Computed values

Task: estimate the DFT (PBEsol) result for B1 yttrium nitride (remark: doubtful: the gap is so narrow that the bands may be crossed or inverted).
Answer: computed E$_{g}$ 0.1 eV
Measurements on it find a band gap of 1.5 eV.

Task: estimate the DFT (PBE) result for the (110) surface of Ti2PtAu (space group P4/mmm) (8.0 Å film).
Answer: E$_{vac}$ − E$_{F}$ 4.1 eV

Task: estimate the HSE03 result for a (010) film of TiSi (about 7 Å thick, with Cu for the outermost Si).
Answer: net magnetization 0.4 μB per atom

Q: What does DFT (PBE) give for the (11-20) surface of Al2PAs (space group R3m) (13.9 Å film)?
A: The ionization potential is 5.5 eV.

Task: estimate the DFT (PBEsol) result for CsKH2F4 (space group I422) (remark: doubtful).
Answer: frequency of the highest optical mode at Γ in the computed cell 1634 cm^-1

Task: estimate the DFT (PBE) result for $\mathrm{Sn_{Ga}}$ in a sheet of NiGa$_{2}$S$_{4}$ (nickel gallium sulfide) (1 out of 8) (remark: not the ground state).
Answer: length of lattice vector a 3.685 angstrom, thickness between the outermost atoms 9.116 angstrom, mean distance between the dopant and its 4 nearest neighbours 2.546 angstrom and relative change in area per atom 1.210 %

Q: What does DFT (PBE) give for orthorhombic C$_{2}$MgO$_{6}$Sr (space group Pmc2$_{1}$)?
A: The conduction-band effective mass is 1.48 m_e.

Q: What does PBEsol+D3(BJ) give for face-centered cubic copper(001) surface (9.1 Å thick layer)?
A: The computed E$_{g}$ is 0.0 eV.
Measurements on bulk Cu (Fm-3m) find a band gap of 0 eV (a metal, no gap).

Q: What does DFT (PBEsol) give for the (11-20) surface of Al5As4Sb (space group R3m) (4.1 Å film)?
A: The CBM depth below vacuum is 3.8 eV.

Q: What does DFT (PBE) give for $\mathrm{Ge_{Ga}}$ (site 3 of 3) in trigonal Al$_{3}$As$_{5}$Ga$_{3}$Sb (space group P3m1) (11.1% Ge doping) (remark: doubtful)?
A: The cell spin magnetic moment is 0.367 μB and the maximum site-projected spin moment is 0.037 μB.

Task: estimate the hybrid DFT (HSE06) result for a freestanding sheet of AlN (aluminum nitride).
Answer: ionization potential 6.1 eV

Q: What does DFT (PBEsol) give for MnP-type platinum silicide?
A: The density of states N(E) averaged over approximately E$_{F}$ ± 0.2 eV is 0.231 states/eV per atom.

Task: estimate the DFT (r2SCAN) result for tetragonal CuRuTiW(110) surface (space group P4mm) (6.6 Å thick layer).
Answer: density of states N(E) averaged over approximately E$_{F}$ ± 0.2 eV 0.944 states/eV per atom

Task: estimate the HSE06@PBE result for the (100) surface of RbTlO (space group P4/nmm) (12.7 Å film).
Answer: ionization potential 3.9 eV

Task: estimate the DFT (PBEsol) result for tetragonal O$_{6}$SnSr$_{2}$Ti(100) surface (space group I4/m) (8.4 Å thick layer).
Answer: ionization potential 6.2 eV

Task: estimate the hybrid DFT (HSE06) result for alpha-quartz SiO2 (space group P3221).
Answer: computed lowest direct band-gap energy E$_{dir}$ 8.001 eV
In the lab, SiO2 (P42/mnm) shows an optical gap of 8.75 eV (single crystal, 290 K, optical absorption threshold).

Q: What does DFT (PBEsol) give for $\mathrm{V_{Pd}}$ (q = 0) (next to 6 Pd and 2 Zn) in trigonal LaPd$_{5}$YZn$_{5}$ (space group P3m1) (36-atom supercell)?
A: The mean outward displacement of first-shell atoms from the defect site is -0.129 angstrom and the largest atomic shift in the host crystal is 0.248 angstrom.

Q: What does DFT (PBE) give for scheelite-type barium tungstate?
A: The volume per atom is 18 Å^3/atom.

Task: estimate the DFT (PBEsol) result for a neutral H interstitial in KCu4S3 (space group P4/mmm) (32-atom cell).
Answer: largest atomic shift in the host crystal 1.158 angstrom

Task: estimate the DFT (r2SCAN) result for orthorhombic CaF$_{2}$ (calcium fluoride) (space group Pmc2$_{1}$).
Answer: heat of formation -4.1 eV atom⁻¹
Measurements on CaF2 (cubic, Fm-3m) find a formation enthalpy of -1228 kJ/mol.

Q: What does DFT (PBE) give for orthorhombic GeHfO$_{8}$Si$_{2}$ (space group Pmmm)?
A: The mean Hf–neighbor distance (6 nearest neighbors) is 2.012 angstrom.

Task: estimate the rev-vdW-DF2 result for $\mathrm{Sn_{Bi}}$ (next to 6 S) in rhombohedral Bi$_{2}$MnS$_{2}$Te$_{2}$ (space group R3m) (12.5% Sn doping).
Answer: cell spin magnetic moment 18.99 μB and maximum site-projected spin moment 4.142 μB

Q: What does DFT (PBE) give for a slab model of the (100) surface of ordered W$_{0.5}$Mo$_{0.5}$Si$_{2}$ (~9 Å slab cut parallel to {110} of the tetragonal parent structure, with Ta occupying the outermost Mo sites)?
A: The E$_{vac}$ − E$_{F}$ is 4.1 eV.

Task: estimate the r2SCAN+rVV10 result for $\mathrm{V_{In}}$ (q = 0) (4-fold site) in monoclinic GaInO$_{3}$ (space group Cm) (30-atom host supercell, chemical potentials taken from the elemental phases) (remark: doubtful: it includes the strain energy of another functional's geometry).
Answer: defect formation enthalpy ΔH$_{f}$ 8.3 eV

Q: What does DFT (PBE) give for $\mathrm{H_{i}}$ (q = 0) in hexagonal CaClF (space group P6$_{3}$/mmc) (24-atom supercell)?
A: The largest atomic shift in the host crystal is 0.395 angstrom.

Task: estimate the BLYP result for rhombohedral ordered In$_{0.4}$Ga$_{0.2}$Al$_{0.4}$P(11$\bar{2}$0) surface (space group R3m) (8.0 Å thick layer).
Answer: computed lowest direct band-gap energy E$_{dir}$ 1.736 eV

Q: What does DFT (PBEsol) give for tetragonal ordered In$_{0.25}$Ga$_{0.25}$Al$_{0.5}$N(100) surface (space group I$\bar{4}$) (11.4 Å thick layer)?
A: The specific surface energy is 2.6 J/m2.

Task: estimate the MACE-MPA-0 (machine-learned potential) result for trigonal ordered Mg$_{0.375}$Cd$_{0.125}$Zn$_{0.5}$O (space group P3m1).
Answer: Hill-averaged shear modulus G$_{H}$ 36.11 GPa, modulus of elasticity (Hill average) 97.98 GPa, elastic modulus C$_{11}$ 167.0 GPa, elastic modulus C$_{12}$ 94.79 GPa, elastic modulus C$_{13}$ 83.80 GPa and elastic modulus C$_{33}$ 165.6 GPa

Q: What does DFT (PBEsol) give for $\mathrm{Ga_{Se}}$ (q = 0) (site 5 of 6) in a sheet of GaIn$_{5}$Se$_{6}$ (36-atom host supercell, chemical potentials taken from the elemental phases)?
A: The defect formation enthalpy ΔH$_{f}$ is 3.1 eV.

Task: estimate the PBE+D3 result for a sheet of InGaSSe (space group R3m) (3 layers) (remark: doubtful: the cell may not be fully relaxed).
Answer: ionization potential 5.6 eV

Q: What does DFT (r2SCAN) give for $\mathrm{Cl_{Se}}$ (3-fold site) in rhombohedral GeSc$_{2}$Se$_{2}$Te$_{2}$ (space group R3m) (1 out of 8) (remark: doubtful: it includes the strain energy of another functional's geometry)?
A: The substitutional energy is -0.4 eV.

Task: estimate the DFT-LDA result for orthorhombic AlGa$_{3}$In$_{2}$Sb$_{6}$ (space group C222) (remark: doubtful: it includes the strain energy of another functional's geometry).
Answer: energy relative to the composition-weighted average of InGaSb$_{2}$ and AlGaSb$_{2}$ in their C222 forms -6.193 meV per atom